Simulation summary

formula	space group	functional	V/N [Å³ per atom]	experiment
CaNi6Zn6	Immm	r2SCAN	13.2	-
AgCd7Sn8Sb8As8	P1	r2SCAN+rVV10	30.8	-
Be4Pd5Ta	P4/mmm	r2SCAN	12.1	-
Al3MoTm2	R-3m	r2SCAN	19.4	-
Al18In17P36V	Pm	PBEsol	22.6	-
AsNb	Fm-3m	r2SCAN	18.2	AsNb (I41md): volume = 17.39 Å³/atom (diffraction)
BiEr	Fm-3m	revTPSS	29.9	volume = 29.59 Å³/atom (diffraction)
F6PaRb	Cmme	r2SCAN+rVV10	18.4	volume = 17.73 Å³/atom (diffraction)
Ba7O48SnW16	Cm	r2SCAN	15.1	-
Al35MoN36	Cm	HSEsol	10.3	-
CaLa5S8	I-4	r2SCAN+rVV10	23.5	-
AgNSm3	Imma	r2SCAN	23.3	-